Computed values

Formula	Symmetry	System	Theory	Remark	Result	expt.
Sc₂CoNiGa₁₀	P4/mmm	neutral Ga vacancy (next to 7 Ga, 2 Ni and 2 Sc), supercell of 28 atoms	TM	-	density of states within about 0.4 eV of the Fermi level 0.336 states/eV per atom	-
Hg₂As₃Br	C2/c	-	TASK	-	calculated band gap 1.63 eV	-
KNaHg₂Br₆	R3̄	-	EV93	-	mean electron effective mass 0.58 electron masses	-
CoPd	R3̄m	-	PBEsol	-	lattice constant a 2.637 Å; lattice constant c 25.34 Å; density 10.80 g/cm³; mean distance to the nearest neighbour 2.505 Å; shortest distance between two atoms 2.401 Å	-
YScAgCu	P4mm	(110) surface plane, 11.9-Å-thick slab	HSE06	-	density of states within about 0.2 eV of the Fermi level 0.595 states/eV per atom	-
La5P4S	C2/m	Se substituting for P (site 1 of 2), 1 in 12	HSE06	-	substitution energy -1.05 eV	-
Li₄Ba₂SrCaBi₄	C2/m	-	HSE06	-	shear modulus (Hill average) 23.50 GPa; Young's modulus (Hill average) 56.22 GPa; energy of mixing from Li2BaSrBi2 and Li2BaCaBi2 in the P-3m1 structure 5.915 meV/atom; Poisson's ratio (Hill average) 0.196; longitudinal speed of sound in a polycrystal 3.276 km/s; transverse speed of sound in a polycrystal 2.014 km/s	-
BaNiO₃	P6₃mc	Hf at the Ba position, 1/6 substitution	PBEsol	-	lattice constant a 5.540 Å; lattice constant c 4.861 Å; mean distance from the doped site to its 18 nearest neighbours 3.002 Å; change in volume per atom -0.265 %	-
Ga2TeSe	P3m1	-	r²SCAN+D3(BJ)	-	calculated band gap 0.88 eV	GaTe0.5Se0.5 (alloy, monoclinic, C2/m): band gap = 1.8 eV (nanostructure, photoluminescence)
BaPd₃Ge	Imma	-	rev-vdW-DF2	-	density of states within about 0.4 eV of the Fermi level 0.416 states/eV per atom	-
V₂MoCr	Fm3̄m	(110) surface plane, 6.3-Å-thick slab	PBEsol	-	work function 4.84 eV	-
Ga₃AlN₂As₂	Pm	neutral Li interstitial, supercell of 32 atoms	HSE06	-	density of states within about 0.4 eV of the Fermi level 0.087 states/eV per atom	-
Pu2Ni2In	P4/mbm	-	PBEsol	not the ground state	lattice constant a 7.092 Å; lattice constant c 3.752 Å; density 12.68 g/cm³; mean distance to the nearest neighbour 2.672 Å; shortest distance between two atoms 2.511 Å	-
Fe₁₃Co₃	P4/mmm	-	PBEsol	-	formation energy -0.01 eV per atom	-
Na₂AgAsS₄	I4̄	(100) surface plane, 10.5-Å-thick slab	HSE06	-	electron affinity 3.61 eV	-
BaYPt2	P4/mmm	(110) surface, 10.1 Å film	HSE12	-	calculated band gap 0.00 eV	-
LaPt₃Sb	I4mm	(100) surface plane, 8.3-Å-thick slab	HSE06	-	calculated band gap 0.00 eV	-
La₄SnSbSe₂	P2/m	neutral Sb vacancy, supercell of 32 atoms	HSE06	-	density of states within about 0.4 eV of the Fermi level 0.337 states/eV per atom	-
MnRhCoSi	F4̄3m	-	HSE06	doubtful: it includes the strain energy of another functional's geometry	formation energy -0.69 eV per atom	-
ScVFe₂	P4/mmm	(110) surface plane, 8.2-Å-thick slab	WC	-	calculated band gap 0.00 eV	-
Sc3NiZn2	Cmmm	(010) surface, 20.6 Å film	MS-PBEl	-	density of states within about 0.2 eV of the Fermi level 0.765 states/eV per atom	-
Sc₄Te₅Se	C2	-	PBEsol	-	energy of mixing from Sc2Te3 and Sc2Se3 in the R-3c structure 11.72 meV/atom	-
CaCuO₂	P4/mmm	La at the Ca position, 1/8 substitution	r²SCAN	-	density of states within about 0.4 eV of the Fermi level 0.161 states/eV per atom	-
Nb₃In	P4/mmm	(110) surface plane, 7.2-Å-thick slab	HSE12s	-	density of states within about 0.2 eV of the Fermi level 0.753 states/eV per atom	-